DFT results

Ni3Bi4O6F6 (space group I-43m)
functional: PBE+U
largest local magnetic moment (spin contribution): 1.820 μB

monoclinic Ni4PtCo3Si4 (space group No. 6)
functional: SevenNet-0 (machine-learned potential)
remark: without LO-TO splitting
maximum zone-center phonon frequency (no LO-TO splitting): 374 1/cm

rhombohedral CdHgSTe (space group No. 160), (10-10) biaxial strain, ε∥ = +1.5%, ε⊥ = 0
functional: GGA-PBEsol
ΔE vs. the undeformed cell: 3.962 meV atom⁻¹
average of the two in-plane principal stresses (tension taken as positive): 1.541 GPa

rock-salt BiY (space group No. 225)
functional: PW91
theoretical energy band gap: 0.00 eV
expt.: band gap 0 eV (metallic, no gap)

trigonal Al4N3P (space group No. 156)
functional: r²SCAN
remark: doubtful
near-Fermi-level density of states (DOS, window half-width ≈ 0.4 eV): 0.342 states/eV per atom

L12 Ag3Mg, biaxially strained by +1% in the (001) plane
functional: GGA-PBEsol
density: 8.444 g/cm3
average distance from each atom to its closest neighbor: 2.882 Å
shortest center-to-vertex distance in the Mg coordination polyhedron: 2.882 Å
longest Mg–X distance (X = first-shell neighbor): 2.913 Å
perpendicular strain ε⊥ along the (001) normal: -1.196 %

rhombohedral GaTlCo4Mn2 (space group No. 166)
functional: r²SCAN
net magnetization: 1.38 μB/atom

GaN (space group P-6m2)
functional: GFN1-xTB (tight binding)
energy relative to wurtzite: 587.3 meV atom⁻¹

InGaAl2P4 (space group P-42m), -3.6% uniaxial strain along [001]
functional: HSE06@PBE
theoretical smallest direct gap: 2.260 eV

tetragonal HfGeO4 (space group No. 113), biaxially strained by +2.4% in the (001) plane
functional: WC
hole effective mass mh* harmonically averaged over directions: 2.026 mₑ

monoclinic GaInS3 (space group No. 12), biaxially strained by -2% in the (100) plane
functional: GGA-PBE
theoretical energy band gap: 0.84 eV
expt.: unstrained GaInS3 (P61): band gap 2.73 eV (imaging spectroscopic ellipsometry)

monoclinic Fe2Pd (space group No. 15)
functional: EAM (force field)
bulk modulus K: 158 GPa

monoclinic La8N4S3Se3 (space group No. 6), biaxially strained by -2.25% in the (001) plane
functional: GGA-PBEsol
hole effective mass mh* harmonically averaged over directions: 0.971 mₑ
ΔE vs. the undeformed cell: 8.130 meV atom⁻¹
average of the two in-plane principal stresses (tension taken as positive): -2.337 GPa

monoclinic TiVSSe3 (space group No. 6)
functional: PBE+D3(BJ)
density: 5.355 g/cm3
average distance from each atom to its closest neighbor: 2.434 Å
a: 5.808 Å
b lattice parameter: 3.360 Å
c lattice constant: 5.844 Å
interaxial angle β in the conventional cell: 90.17 deg

trigonal Si2CGe (space group No. 156), biaxially strained by -3% in the (0001) plane
functional: GGA-PBE
remark: doubtful
ΔE vs. the undeformed cell: 18.42 meV atom⁻¹

SnO, sheet
functional: MS2
ionization potential: 5.68 eV

Cu2SSe (space group P3m1)
functional: DFT-LDA
cell volume per atom: 17.6 Å^3/atom

PbGeCTe, two-dimensional structure, +2% equibiaxial in-plane strain
functional: GGA-PBE
average distance from each atom to its closest neighbor: 2.305 Å
thickness t measured between outermost atomic centres: 5.696 Å
shortest center-to-vertex distance in the Pb coordination polyhedron: 2.430 Å
longest Pb–X distance (X = first-shell neighbor): 2.430 Å

rhombohedral LiHV2O6 (space group No. 146), using the LiHNb2O6 cell parameters
functional: PET-OMAD-S (machine-learned potential)
remark: without LO-TO splitting
maximum zone-center phonon frequency (no LO-TO splitting): 1179 1/cm

La3FePbO8 (space group Cmcm)
functional: PBE+U
formation energy per atom: -2.85 eV per atom

cubic perovskite TiLaO3, biaxially strained by -1.2% in the (001) plane
functional: optB88-vdW
cell volume per atom: 12.1 Å^3/atom
expt.: unstrained TiLaO3 (Pm-3m): volume 12.05 Å³/atom (diffraction)

rhombohedral HfLi8O6 (space group No. 148), at a pressure of 2.5 GPa
functional: LAK
cell volume per atom: 8.7 Å^3/atom

HfCl4 (space group C2/c)
functional: PET-OMat-S+D3(BJ) (machine-learned potential)
cell volume per atom: 27.2 Å^3/atom
expt.: HfCl4 (P2/c): volume 27.35 Å³/atom (diffraction)

orthorhombic FeTl2O2 (space group No. 72)
functional: PBE+U
net magnetization: 0.00 μB/atom

tetragonal TiSnMg2O6 (space group No. 99)
functional: r²SCAN
theoretical smallest direct gap: 3.155 eV

rhombohedral Pb2TeS (space group No. 166), biaxially strained by -1.5% in the (0001) plane
functional: PBE0
theoretical energy band gap: 1.38 eV

BiMnS3 (space group C2/m), +2.25% biaxial strain in the (010) plane
functional: DFT-LDA
remark: doubtful
hole effective mass mh* harmonically averaged over directions: 0.804 mₑ

cubic ZrBaO3, at a pressure of 4.5 GPa
functional: DFT-LDA
lowest zone-center optical phonon frequency (negative if imaginary): 111.5 1/cm
average high-frequency dielectric constant: 4.927
long-wavelength refractive index n∞ averaged over polarisation directions: 2.220
signed birefringence (nε − nω): 0.000
expt.: ZrBaO3 (Pm-3m) at ambient pressure: electronic permittivity 4

BaPbTeSe (space group R3m)
functional: GGA-PBE
cell volume per atom: 36.6 Å^3/atom

orthorhombic In3B2AlSb6 (space group No. 21)
functional: PBE+D3
near-Fermi-level density of states (DOS, window half-width ≈ 0.4 eV): 0.089 states/eV per atom

trigonal Al6V3Hf3C10 (space group No. 164), biaxially strained by -0.75% in the (0001) plane
functional: GGA-PBEsol
near-Fermi-level density of states (DOS, window half-width ≈ 0.4 eV): 0.227 states/eV per atom
ΔE vs. the undeformed cell: 2.123 meV atom⁻¹
average of the two in-plane principal stresses (tension taken as positive): -3.982 GPa

hexagonal ZnSe (space group No. 194)
functional: PET-OMAD-S+D3(BJ) (machine-learned potential)
cell volume per atom: 17.8 Å^3/atom
expt.: ZnSe (F-43m): volume 22.76 Å³/atom (diffraction)